Computed values

When Hf3Si5 [P-6m2] is calculated with DFT (r2SCAN), the V/N is 18.1 Å^3/atom.
When Zr2Nb2C3 [C2/m] is calculated with DFT (r2SCAN), the V/N is 13.8 Å^3/atom.
We ran DFT (r2SCAN) on Rh2Sn6Ge [Pcca] and found that its V/N is 22.1 Å^3/atom.
We ran DFT (r2SCAN) on MnGa4 [Im-3m] and found that its V/N is 17.3 Å^3/atom.
When Fe2B3 [Cmcm] is calculated with DFT (r2SCAN), the V/N is 7.8 Å^3/atom.
We ran DFT (r2SCAN) on Ca7La2Sm2O9 [I4/mmm] and found that its V/N is 16.3 Å^3/atom.
We ran r2SCAN+rVV10 on GeV3OS4 [P-1] and found that its V/N is 17.9 Å^3/atom.
We ran DFT (r2SCAN) on Fe4Ni2Pt [P2/m] and found that its V/N is 12.1 Å^3/atom.
We ran r2SCAN+rVV10 on Sr5As2S2 [P21/c] and found that its V/N is 29.1 Å^3/atom.
We ran revTPSS on Sm5Co7BH9 [P4/nmm] and found that its V/N is 11.9 Å^3/atom.
When RbBaLuSeO6 [F-43m] is calculated with DFT (r2SCAN), the V/N is 13.2 Å^3/atom.
When Zn3TeO6 (C2/c) is measured, the volume is 11.32 Å³/atom (293 K, diffraction). When zinc orthotellurate [C2/c] is calculated with DFT (r2SCAN), the V/N is 11.3 Å^3/atom.
When Mn8Si [Cmcm] is calculated with DFT (r2SCAN), the V/N is 12.9 Å^3/atom.
We ran DFT (r2SCAN) on zinc silicon nitride [P41212] and found that its V/N is 10.6 Å^3/atom.
When Ga4As2O9 [P321] is calculated with r2SCAN+rVV10, the V/N is 12.0 Å^3/atom.
We ran DFT (r2SCAN) on ZrWC2 [P4/mmm] and found that its V/N is 11.5 Å^3/atom.